Simulation summary

Co1 Gd6 Te2 [P-62m, #189] | PBE | magnetic moment 5.03 Bohr magnetons per atom
LaAgZnAs2 [P3m1] | r2SCAN+rVV10 | formation energy per atom -0.81 eV/atom
As1 Cd3 I3 [Amm2, #38] | r2SCAN | formation energy per atom -0.54 eV/atom
Ruddlesden-Popper Sr3Hf2O7 [Cmc2_1, #36] | HSE06 | magnetic moment 0.00 Bohr magnetons per atom
Al1 Cu1 Ga2 O5 [P-6m2, #187] | HSE06 | calculated E_gap 2.74 eV
Ta4Co5Si3 [Amm2] | r2SCAN | magnetic moment 0.07 Bohr magnetons per atom
Al1 Mn4 Si1 V2 [P4/mmm, #123] | r2SCAN | bulk elastic modulus 115 GPa
Mn1 Na1 P1 [P4/nmm, #129] | PBE | maximum magnetic moment on an individual atom 3.07 μB | magnetization 0.00 T | energy gain of the FM state over the most stable alternative spin configuration -142 meV per magnetic atom; vs measured: ordered moment 3.63 μB (for Mn, at 15 K, by neutron diffraction)
Ni4 O6 Rb1 [R-3m, #166] | r2SCAN+rVV10 | cell volume per atom 14.1 Å³ per atom
AlSbTeSe2 [Pnma] | r2SCAN+rVV10 | formation energy per atom -0.53 eV/atom
KSn2Br5 [I4/mcm] | HSE06 | calculated direct band gap 3.15 eV
Ag1 Rb2 S4 Ta1 [Fddd, #70] | r2SCAN+rVV10 | cell volume per atom 29.0 Å³ per atom; vs measured: volume 29.64 Å³/atom (diffraction)